Benchmark for Ag3AsSe3 (R3c)

Lattice constant c
- calculated, PBE: 9.264 Å
- calculated, PBEsol: 8.376 Å
- calculated, r2SCAN: 8.962 Å
- measured: 8.759 Å (diffraction)

Volume
- calculated, PET-OMat-S+D3(BJ) (machine-learned potential): 22.14 Å³/atom
- calculated, r2SCAN+D4: 23.19 Å³/atom
- calculated, SevenNet-l3i5+D3(BJ) (machine-learned potential): 21.89 Å³/atom
- calculated, PBEsol: 22.24 Å³/atom
- calculated, PET-MAD-S 1.6 (machine-learned potential): 23.95 Å³/atom
- calculated, SevenNet-l3i5 (machine-learned potential): 24.89 Å³/atom
- calculated, SCAN: 23.6 Å³/atom
- calculated, r2SCAN: 23.91 Å³/atom
- calculated, PBE: 25.04 Å³/atom
- calculated, r2SCAN+rVV10: 22.94 Å³/atom
- calculated, PET-OMAD-S (machine-learned potential): 22.22 Å³/atom
- calculated, MACE-MPA-0 (machine-learned potential): 25.3 Å³/atom
- measured: 23.06 Å³/atom (diffraction)

Lattice constant a
- calculated, PBE: 11.42 Å
- calculated, PBEsol: 11.34 Å
- calculated, r2SCAN: 11.38 Å
- measured: 11.299 Å (diffraction)